At the optB88-vdW level, monoclinic Al₃AsGaP₃ (space group Pm, #6) shows a volume per atom of 21.4 A^3/atom. At the mBEEF level, trigonal CdF₆SrZn (space group P312, #149) (biaxial ε_∥ = -1%, (0001) plane) shows a volume per atom of 15.7 A^3/atom. At the PET-OMAD-S+D3(BJ) (machine-learned potential) level, SrB2Se4 (space group Cccm) shows a volume per atom of 20.8 A^3/atom. At the optB86b-vdW level, trigonal Cl₆PbTl₂ (space group P3̄m1, #164) (remark: doubtful: it relaxed to a cell whose proportions differ from the given one's by over 8%) shows a volume per atom of 27.8 A^3/atom. According to HISS, tetragonal ordered Ta₁.₅Nb₀.₅Mo (space group P4/mmm, #123) has a volume per atom of 17.0 A^3/atom. According to optB88-vdW, orthorhombic ordered Sr₀.₅Ca₀.₅I₂ (space group Cmmm, #65) has a volume per atom of 45.3 A^3/atom. According to HSE06, HfMo2N2 (space group Immm) has a volume per atom of 11.8 A^3/atom. According to r2SCAN, CdCN2 (space group R-3m) has a volume per atom of 13.3 A^3/atom. When it is measured, the volume is 13.10 Å³/atom (diffraction). At the PBEsol level, tetragonal AlIn₆Zr (space group P4/mmm, #123) shows a volume per atom of 22.3 A^3/atom. At the r2SCAN+SOC level, monoclinic ordered Si₀.₅Ge₀.₃₇₅Sn₀.₁₂₅ (space group Pm, #6) shows a volume per atom of 22.7 A^3/atom. At the PET-OMat-S (machine-learned potential) level, tetragonal AlGa₅Ni₄V₂ (space group I4/mmm, #139) shows a volume per atom of 12.9 A^3/atom. According to LDA, tetragonal BaMg₄Pb₂Si (space group P4/mmm, #123) has a volume per atom of 26.0 A^3/atom.